Simulation summary

According to SevenNet-l3i5 (machine-learned potential), Ta2NbN3 (space group P-6) (-1% biaxial strain in the (0001) plane) has a total energy per atom referenced to zero strain of 3.880 meV atom⁻¹ and an average in-plane normal stress (+ tensile, − compressive) of -5.306 GPa. At the PET-OMat-S (machine-learned potential) level, AlIn3Sb4 (space group P-43m) (remark: without LO-TO splitting) shows an ω_max(Γ) of 271 1/cm. According to DFT (PBE), Fe2Pd3 (space group I4/mmm) has a mass density of 9.900 g cm⁻³, a mean nearest-neighbour (NN) spacing of 2.608 Å, an a of 3.174 Å, a unit-cell edge length c of 14.35 Å and an average first-shell bond length around the Pd site of 2.813 Å. At the vdW-DF2 level, dicobalt germanide (Co2Ge) (space group Pnma) (under biaxial strain of +2% in the (010) plane, other dimensions fixed) shows a magnetic moment per atom of 0.41 μB/atom. According to PET-MAD-S 1.6 (machine-learned potential), SnGeSi14 (space group P-42m) (-1.5% uniaxial strain along [100]) has a total energy per atom referenced to zero strain of 1.348 meV atom⁻¹ and a uniaxial stress (+ tensile, − compressive) of -1.386 GPa. According to DFT (PBEsol), GaInY2N4 (space group P2/m) has a Voigt–Reuss–Hill shear modulus of 65.45 GPa, a Young's modulus (Voigt–Reuss–Hill average) of 174.8 GPa, a Poisson's ratio (Voigt–Reuss–Hill average) of 0.335, a longitudinal acoustic velocity (polycrystalline average) of 6.198 km/s and a transverse sound velocity vt of the polycrystalline aggregate of 3.086 km/s. At the SCAN level, CuAu-ordered GaAlN2 (space group P-4m2) (+2% biaxial strain in the (001) plane) shows a V/N of 11.2 Å^3/atom. At the DFT (PBE) level, silica (SiO2) (space group C2) (under biaxial strain of +2% in the (001) plane, other dimensions fixed) shows a calculated minimum direct energy gap of 5.433 eV. When unstrained SiO2 (P42/mnm) is measured, the optical gap is 8.75 eV (single crystal, 290 K, optical absorption threshold). At the PET-MAD-S 1.6 (machine-learned potential) level, Cr3B4 (space group Immm) (under biaxial strain of +4.5% in the (100) plane, other dimensions fixed) shows a total energy per atom referenced to zero strain of 62.63 meV atom⁻¹ and an average in-plane normal stress (+ tensile, − compressive) of 26.63 GPa. At the SevenNet-l3i5 (machine-learned potential) level, Li2SbAsO6 (space group R-3) (R-3 ordered phase, 0% dissimilar pairs) shows a formation energy of -1.60 eV per atom. According to DFT (PBEsol), HfSiC2 (space group P3m1) has a formation energy of -0.06 eV per atom. At the DFT (PBEsol) level, Ta2NbW2C5 (space group R-3m) (biaxial ε∥ = +1.5%, (0001) plane) shows a total energy per atom referenced to zero strain of 9.216 meV atom⁻¹ and an average in-plane normal stress (+ tensile, − compressive) of 9.165 GPa. At the DFT (r2SCAN) level, Zr3TiO8 (space group Amm2) (under 4 GPa pressure) shows an a of 3.540 Å, a b lattice parameter of 7.051 Å, a unit-cell edge length c of 10.34 Å, a mass density of 5.786 g cm⁻³, a mean nearest-neighbour (NN) spacing of 2.007 Å and a shortest bond length from O to its first coordination sphere of 1.937 Å. At the AM05 level, CuTlO2 (space group R-3m) shows a calculated band gap Eg of 0.00 eV. According to DFT (PBE), Ba5Co17Si8 (space group Amm2) has a formation energy of -0.18 eV per atom. At the DFT (PBE) level, WTiV2O8 (space group C2/m) (+4.5% strain along the [100] axis, no transverse cell relaxation) shows an electronic density of states near the Fermi level (within about 0.4 eV) of 0.503 states/eV per atom, a spin polarisation near the Fermi level of 73.77 %, a largest atomic spin magnetic moment of 1.544 Bohr magnetons, a total energy per atom referenced to zero strain of 17.19 meV atom⁻¹ and a uniaxial stress (+ tensile, − compressive) of 11.51 GPa. According to DFT (PBEsol), Ni2MnGa (space group Fm-3m) has a lowest Γ-point phonon frequency excluding acoustic modes (imaginary reported as negative) of 169.6 1/cm. According to DFT (PBEsol), Hf2Ag (space group I4/mmm) (biaxial ε∥ = +3%, (001) plane) has a V/N of 20.3 Å^3/atom. According to RPBE, C54-titanium disilicide (under 12 GPa pressure) has an electronic density of states near the Fermi level (within about 0.2 eV) of 0.345 states/eV per atom. According to GW (G₀W₀@PBE), ZrPCl (space group P3m1) (biaxial ε∥ = -2.4%, (0001) plane) has a calculated minimum direct energy gap of 2.200 eV. According to WC, C15 Au2Na (with the lattice vectors of Au2Bi) has an electronic density of states near the Fermi level (within about 0.2 eV) of 0.242 states/eV per atom. According to PET-OMat-S (machine-learned potential), CrNiSb (space group P-62m) (biaxial ε∥ = +1%, (0001) plane) has a total energy per atom referenced to zero strain of 1.143 meV atom⁻¹ and an average in-plane normal stress (+ tensile, − compressive) of 1.068 GPa. According to DFT (LDA), MnFe5Se6 (space group P-3m1) (biaxial ε∥ = -1.2%, (0001) plane) (remark: doubtful) has a total energy per atom referenced to zero strain of 2.977 meV atom⁻¹. According to B3LYP, KBr (space group Pm-3m) has a calculated minimum direct energy gap of 5.955 eV. In experiments on KBr (Fm-3m), the band gap is 7.4 eV.